Simulation summary

Compound & Symmetry & Method & Remark & Result & measured \\
\hline
SiB6 & Pm-3m & r²SCAN+D3 & D3 may have made this false; from a calculation that gave no moduli & elastic modulus C$_{11}$ 427 GPa; elastic modulus C$_{12}$ 23.3 GPa; elastic modulus C$_{13}$ 23.3 GPa; elastic modulus C$_{33}$ 427 GPa; elastic modulus C$_{44}$ -13.8 GPa; elastic modulus C$_{66}$ -13.8 GPa & - \\
theta-CuAl2 & I4/mcm & B3LYP & from a calculation that gave no moduli & elastic modulus C$_{11}$ 179 GPa; elastic modulus C$_{12}$ 41.3 GPa; elastic modulus C$_{13}$ 48.2 GPa; elastic modulus C$_{33}$ 165 GPa; elastic modulus C$_{44}$ -19.6 GPa; elastic modulus C$_{66}$ 44.6 GPa & - \\
Tl$_3$AsSe$_3$ & R3m & HSEsol & from a calculation that gave no moduli & elastic modulus C$_{11}$ 24.4 GPa; elastic modulus C$_{12}$ 21.7 GPa; elastic modulus C$_{13}$ 19.2 GPa; elastic modulus C$_{33}$ 28.6 GPa; elastic modulus C$_{44}$ 5.1 GPa; elastic modulus C$_{66}$ 1.4 GPa & C11 33.9 GPa (acoustic velocity), C33 37.2 GPa (acoustic velocity), C44 8.15 GPa (acoustic velocity) \\
inverse spinel MgFe$_2$O$_4$ & Imma & PBE0 & in the model cell's axes, which needn't be the real crystal's & elastic modulus C$_{11}$ 316 GPa; elastic modulus C$_{12}$ 105 GPa; elastic modulus C$_{13}$ 139 GPa; elastic modulus C$_{33}$ 275 GPa; elastic modulus C$_{44}$ 104 GPa; elastic modulus C$_{66}$ 64.8 GPa & - \\
FeGe(OH)$_6$ & P1 & MS2 & in the model cell's axes, which needn't be the real crystal's & elastic modulus C$_{11}$ 240 GPa; elastic modulus C$_{12}$ 33.4 GPa; elastic modulus C$_{13}$ 32.6 GPa; elastic modulus C$_{33}$ 256 GPa; elastic modulus C$_{44}$ 54.6 GPa; elastic modulus C$_{66}$ 59.2 GPa & - \\
rock-salt SrO & Fm-3m & DFT-r2SCAN & - & elastic modulus C$_{11}$ 183 GPa; elastic modulus C$_{33}$ 183 GPa & C11 160.1 GPa (cubic, single crystal, 300 K) \\